Computed values

1. BaCaMo4O8 (Amm2, #38), +3.6% strain applied along the [001] axis: PBEsol volume 12 Å³ per atom
2. CoCuSn2 (P-3m1, #164): LDA volume 17 Å³ per atom
3. Hf4RuAl (I422): mBEEF volume 19 Å³ per atom
4. ZrMo3C4 (I4/mmm, #139): GAM volume 11 Å³ per atom
5. LiNbRhGa (F-43m, #216): PBE0 volume 14 Å³ per atom
6. PbClBr (P4/nmm, #129): PET-MAD-S 1.6 (machine-learned potential) volume 31 Å³ per atom
7. LaYCo (Immm, #71): AM05 volume 25 Å³ per atom
8. Ca6S5Se (C2/m, #12), under 6 GPa pressure: r²SCAN+D3(BJ)-ATM volume 21 Å³ per atom
9. RhSn (P63/mmc, #194): HSE06 volume 19 Å³ per atom [experiment: RhSn (P213): volume 16.90 Å³/atom (diffraction)]
10. ScCu4Cd (F-43m, #216): HSE06 volume 15 Å³ per atom
11. GeTe3 (P4/mmm, #123): MS-PBEl volume 29 Å³ per atom
12. RbInSe (Cmcm), +1% uniaxial strain along [010]: PBEsol volume 33 Å³ per atom
13. TaVB4 (P6/mmm, #191): PBEsol volume 8 Å³ per atom
14. HfSn2S5Se (Cm, #8): PET-MAD-S 1.6+D3(BJ) (machine-learned potential) volume 23 Å³ per atom
15. TaV3P2 (I4mm, #107): MS-B86bl volume 13 Å³ per atom
16. GeSiCSn (Cc), at 5 GPa: HISS volume 17 Å³ per atom